Calculated properties

According to GGA-PBEsol, Nb2SnC MAX phase has a compression modulus of 177 GPa. In experiments on it, the bulk modulus is 180 GPa (211 MAX phase, hexagonal, powder, 300 K, high-pressure synchrotron XRD in DAC).
According to r²SCAN, B2 MgAg in Pm-3m (remark: without LO-TO splitting) has a maximum zone-center phonon frequency (no LO-TO splitting) of 207 cm^-1.
At the r²SCAN level, TiNi4Al in F-43m (-0.8% biaxial strain in the (001) plane) shows an average DOS within approximately ±0.2 eV of the Fermi level of 0.786 states/eV per atom, a total energy per atom referenced to zero strain of 1.443 meV atom⁻¹ and an avg. in-plane stress (+ = tension) of -2.232 GPa.
According to revPBE, AuCu3-type Pd3Mg has an average DOS within approximately ±0.2 eV of the Fermi level of 0.950 states/eV per atom.
At the EAM (force field) level, Cu3Au-type PdAu3 shows a lowest ω_opt(Γ) (< 0 if imaginary) of 84.91 cm^-1.
According to HSE06+D3(BJ), cubic Na3SbSe4 has a calculated band gap Eg of 1.82 eV.
According to GGA-PBE, HfTa3C4 in Pm-3m (same cell size and shape as Ta3NbC4) has an average DOS within approximately ±0.2 eV of the Fermi level of 0.279 states/eV per atom.
At the r²SCAN level, ordered CdS0.25Se0.5Te0.25 in P3m1 ((0001) biaxial strain, ε = -1%) shows a calculated band gap Eg of 0.43 eV.
At the GGA-PBEsol level, AlB3N4 in Pm shows a calculated band gap Eg of 2.58 eV.
At the SevenNet-l3i5 (machine-learned potential) level, HfTi3MoN5 in R3m shows a volume per atom of 10.2 Å³/atom.
According to PBE0@PBE, KSrCO3F in P-6m2 ((11-20) biaxial strain, ε = +3%) has a calculated minimum direct energy gap of 6.442 eV. When unstrained KSrCO3F (P-6m2) is measured, the optical gap is 6.36 eV (single crystal, UV transmission cut-off wavelength).
At the HSEsol level, Mg2SnTiO6 in Pmm2 shows a calculated band gap Eg of 3.80 eV.
At the PBE+D3(BJ) level, ordered Hf0.75Ti0.25S2 in P2/m shows a calculated band gap Eg of 0.35 eV.
According to LDA, Ni2OSBr2 in Pmm2 (P = 1.5 GPa) has an average DOS within approximately ±0.2 eV of the Fermi level of 0.493 states/eV per atom, a near-EF spin polarization of 9.22 % and a largest on-site spin moment of 0.305 Bohr magnetons.
According to PET-OMAD-S (machine-learned potential), Hf5Si3 in P6_3/mcm has a volume per atom of 18.0 Å³/atom.
According to LAK, PbSn4Se5 in I4/mmm (-0.8% biaxial strain in the (001) plane) has a volume per atom of 30.0 Å³/atom.
At the GGA-PBEsol level, alpha-Cr2O3 ((0001) biaxial strain, ε = +0.5%) shows an out-of-plane strain ε⊥ for the (0001) orientation of -0.547 %.
According to CHGNet 0.3.0 (machine-learned potential), MgSO in R3m ((0001) biaxial strain, ε = +0.8%) has a volume per atom of 14.4 Å³/atom.
At the GGA-PBE level, ferroelectric LiNbO3 in R3c (P = 6 GPa) (remark: doubtful) shows an average electron effective mass of 1.08 m₀.
According to GGA-PBE, PtFe in R-3m (sheared by +4.5% between the [0001] and [1-100] axes) has an average DOS within approximately ±0.2 eV of the Fermi level of 0.832 states/eV per atom, an avg. Fermi velocity vF of 4.224 10⁵ m/s, a near-EF spin polarization of -54.80 %, a largest on-site spin moment of 2.934 Bohr magnetons, a total energy per atom referenced to zero strain of 5.827 meV atom⁻¹ and a shear component of the stress tensor of 2.832 GPa. In experiments on unstrained PtFe (CuAuI type, P4/mmm), the ordered moment is 2.8 μB (for Fe, 300 K, ordered, moment parallel to c, neutron diffraction).
At the SCAN level, Al3AsSb2 in I-4m2 shows an enthalpy of formation of -0.31 eV atom⁻¹.
At the GGA-PBEsol level, ZnS in P3m1 (-3% biaxial (0001) strain at constant perpendicular cell length) shows an average electron effective mass of 0.18 m₀. When unstrained ZnS (hexagonal (C6v)) is measured, the electron mass is 0.28 m_e (single crystal).
According to GGA-PBE, BaSnO3 in Cmmm (on the lattice of PbSnO3) has a compression modulus of 148 GPa. Experiment gives BaSnO3 (cubic perovskite, Pm-3m) a bulk modulus of 176 GPa (powder, 300 K, high-pressure synchrotron x-ray diffraction).
At the GGA-PBEsol level, ordered Mg0.5Cd0.5Te in P-4m2 (uniaxial strain ∥ [001]: +2.4%) shows a cell parameter a of 4.539 Å, a c lattice constant of 6.591 Å, a density of 4.792 g/cm³, a mean nearest-neighbor separation of 2.798 Å, a shortest Cd–X distance (X in the first shell) of 2.818 Å and a longest Cd bond length in the first coordination shell of 2.818 Å.
At the B3LYP level, KCuCl2 in P4/mmm shows a calculated minimum direct energy gap of 3.340 eV.
At the GGA-PBE level, BAl3P2As2 in Pmm2 (remark: without LO-TO splitting) shows a maximum zone-center phonon frequency (no LO-TO splitting) of 591 cm^-1.
At the GGA-PBEsol level, K4Ag2AsBi in Amm2 ((001) biaxial strain, ε = +3%) shows a longest Ag bond length in the first coordination shell of 3.370 Å and an out-of-plane strain ε⊥ for the (001) orientation of -2.282 %.
According to WC, Ta in Fm-3m has an average DOS within approximately ±0.2 eV of the Fermi level of 1.202 states/eV per atom and an avg. Fermi velocity vF of 5.740 10⁵ m/s.
At the PET-MAD-S 1.6 (machine-learned potential) level, Ba3SrNb2O9 in P-3m1 (+3% biaxial strain in the (0001) plane, other dimensions held) shows a total energy per atom referenced to zero strain of 20.75 meV atom⁻¹ and an avg. in-plane stress (+ = tension) of 6.599 GPa.
At the GGA-PBEsol level, a 2D sheet of GaSe (in-plane εxx = εyy = -1.2%) shows a mean nearest-neighbor separation of 2.438 Å, a thickness t measured between outermost atomic centres of 4.820 Å, a shortest Se–X distance (X in the first shell) of 2.446 Å and a longest Se bond length in the first coordination shell of 2.446 Å.
According to GFN1-xTB (tight binding), AgCuCl2 in P3m1 ((0001) biaxial strain, ε = +2.4%) (remark: without LO-TO splitting) has a maximum zone-center phonon frequency (no LO-TO splitting) of 253 cm^-1.
At the LDA level, cubic NbC shows a density of states at the Fermi level of 0.360 states/eV per atom and an avg. Fermi velocity vF of 8.224 10⁵ m/s.